Compound  Space group  Case  Functional  Volume [Å³ per atom]  experimental value
F₃LiMn  No. 161  -  r²SCAN+U  11  -
BrCsF₂  No. 123  -  r²SCAN+rVV10  26  -
Cl₆ScY  No. 146  -  r²SCAN+rVV10  28  -
AsMnRu  No. 194  -  DFT (r2SCAN)  14  AsMnRu (P-62m): volume = 14.76 Å³/atom (diffraction)
EuI₈Sn₃  No. 166  -  r²SCAN+rVV10  41  -
O₆Sr₂TeZr  No. 12  -  DFT (r2SCAN)  14  -
KAlS2  I-42d  -  DFT (r2SCAN)  25  -
FO₇Ta₃  No. 35  -  r²SCAN+rVV10  12  -
BeO₆Si₂Zn  No. 21  -  DFT (r2SCAN)  12  -
Cl₄MoO₂Zr  No. 12  -  r²SCAN+D4  21  -
Cu₃Ga₈In₂Tl₃  No. 123  spin polarisation off  DFT (r2SCAN)  21  -
Ca₂S₆SnSr₃  No. 63  -  DFT (r2SCAN)  26  -
Cu₃LiS₈  No. 12  -  DFT (r2SCAN)  17  -
Ga₂Si₂Y  No. 164  -  DFT (r2SCAN)  20  -
CsF₆InSi  No. 156  -  r²SCAN+rVV10  17  -
BHgO₂  No. 5  -  r²SCAN+rVV10  17  -